{"compound": "TiSiC2", "space_group": "P3m1", "method": "DFT-PBEsol", "hole mass (harmonic mean over directions) [m_e]": 1.561, "shear modulus (Hill average) [GPa]": 75.43, "Young's modulus (Hill average) [GPa]": 199.8, "elastic constant C11 [GPa]": 339.8, "elastic constant C12 [GPa]": 119.6}
{"compound": "AgLi2SbBr6", "space_group": "Fm-3m", "method": "DFT-PBEsol", "hole mass (harmonic mean over directions) [m_e]": 0.276}
{"compound": "CaSrLi8B4O12", "space_group": "P2/m", "method": "DFT-PBE", "volume [Å³ per atom]": 11}
{"compound": "BiNaS2", "space_group": "R-3m", "method": "DFT-PBE", "remark": "doubtful", "hole mass (harmonic mean over directions) [m_e]": 0.869}
{"compound": "WSeTe", "system": "2D sheet, uniaxially strained by -0.5% along a shortest lattice vector", "method": "HSE06@PBE", "ionization potential [eV]": 4.9}
{"compound": "SnSiN2O", "space_group": "Cc", "method": "HSEsol", "calculated smallest direct gap [eV]": 3.660}
{"compound": "InN", "space_group": "F-43m", "method": "rev-vdW-DF2", "volume [Å³ per atom]": 16, "experiment": "InN (P63mc): volume = 15.39 Å³/atom (diffraction)"}
{"compound": "ordered Al0.75Ga0.25N", "space_group": "P3m1", "system": "under 4.5 GPa", "method": "DFT-PBE", "volume [Å³ per atom]": 11}
{"compound": "TaPb2FeO6", "space_group": "Fm-3m", "system": "biaxial ε∥ = +1%, (111) plane", "method": "DFT-PBEsol", "remark": "doubtful", "net magnetic moment [μB per atom]": 0.5}
{"compound": "Al3Ga3PAs5", "space_group": "P3m1", "method": "DFT (LDA)", "formation energy [eV per atom]": -0.4}
{"compound": "LiAs", "space_group": "P4/mmm", "method": "vdW-DF", "density of states within about 0.2 eV of the Fermi level [states/eV per atom]": 0.303, "mean Fermi velocity [10⁵ m/s]": 11.87}
{"compound": "NbWSe2Te2", "space_group": "P3m1", "method": "rev-vdW-DF2", "formation energy [eV per atom]": -0.4}
{"compound": "NaSn2", "space_group": "I4/mmm", "method": "PW91", "calculated band gap [eV]": 0.0}
{"compound": "MoZrHfN3", "space_group": "P-3m1", "method": "PET-OMat-S (machine-learned potential)", "shear modulus (Hill average) [GPa]": 92.39, "Young's modulus (Hill average) [GPa]": 247.5, "elastic constant C11 [GPa]": 361.2, "elastic constant C12 [GPa]": 213.4, "elastic constant C13 [GPa]": 194.2, "elastic constant C33 [GPa]": 386.8}
{"compound": "ordered In0.5Ga0.5Se", "space_group": "R3m", "system": "biaxial ε∥ = -0.8%, (0001) plane", "method": "PBE+D3(BJ)", "calculated smallest direct gap [eV]": 0.486}
{"compound": "ScIn3O6", "space_group": "R3", "system": "(0001)-plane biaxial strain: -2.25%, cell clamped out of plane", "method": "DFT-PBEsol", "mean distance to the nearest neighbour [Å]": 2.068, "shortest distance from O to its first shell of neighbours [Å]": 2.032, "longest distance from O to its first shell of neighbours [Å]": 2.242}
{"compound": "Pt2CoRuSi8", "space_group": "P4mm", "method": "DFT-PBE", "density of states within about 0.4 eV of the Fermi level [states/eV per atom]": 0.294}
{"compound": "AgNi", "space_group": "P4/mmm", "method": "DFT-PBE", "elastic Debye temperature [K]": 295.3}
{"compound": "W2SSe3", "space_group": "P3m1", "system": "-1% uniaxial strain along [1-100]", "method": "GFN1-xTB (tight binding)", "remark": "doubtful", "mean electron effective mass [electron masses]": 0.59}
{"compound": "Al3NPAs", "space_group": "P3m1", "method": "DFT-PBE", "volume [Å³ per atom]": 18}
{"compound": "CoLa2O4", "space_group": "I4/mmm", "method": "DFT (LDA)", "net magnetic moment [μB per atom]": 0.2}
{"compound": "Nb2TaZr2N5", "space_group": "R3m", "method": "AM05", "remark": "doubtful: it includes the strain energy of another functional's geometry", "formation energy [eV per atom]": -1.4}
{"compound": "AlCu7Ag8", "space_group": "P3m1", "method": "EAM (force field)", "bulk modulus [GPa]": 111}
{"compound": "VGaCGe", "space_group": "P3m1", "system": "under 3 GPa", "method": "DFT (LDA)", "remark": "doubtful", "net magnetic moment [μB per atom]": 0.1}
{"compound": "CuSnAl4O8", "space_group": "C2/m", "method": "SevenNet-l3i5 (machine-learned potential)", "lowest optical phonon at the zone centre (negative if imaginary) [cm⁻¹]": 24.03}
{"compound": "AlSc4N5", "space_group": "I4/m", "method": "DFT-PBEsol", "volume [Å³ per atom]": 11}
{"compound": "WZrSe5", "space_group": "I4mm", "system": "under 6 GPa", "method": "DFT-PBE", "volume [Å³ per atom]": 26}
{"compound": "InSc2Y3N6", "space_group": "P3m1", "system": "biaxial ε∥ = +1%, (0001) plane", "method": "PET-MAD-S 1.6 (machine-learned potential)", "energy relative to the unstrained cell [meV/atom]": 3.072, "mean in-plane stress, positive in tension [GPa]": 3.674}
{"compound": "ordered Mg0.5Zn0.5O", "space_group": "Pmmn", "system": "ε_[001] = +3.6%, uniaxial", "method": "HSEsol", "calculated smallest direct gap [eV]": 3.796, "experiment": "Mg0.5Zn0.5O (alloy, P63mc): band gap = 4.5 eV (film)"}
{"compound": "ordered Si0.5Sn0.5", "space_group": "P6_3mc", "method": "DFT (LDA)", "hole mass (harmonic mean over directions) [m_e]": 0.135}
{"compound": "CuPt", "space_group": "P4/mmm", "system": "under 9 GPa", "method": "DFT-r2SCAN", "density of states within about 0.2 eV of the Fermi level [states/eV per atom]": 0.770, "mean Fermi velocity [10⁵ m/s]": 4.484}
{"compound": "ordered InP0.2As0.8", "space_group": "I-4m2", "method": "AM05", "calculated band gap [eV]": 0.0}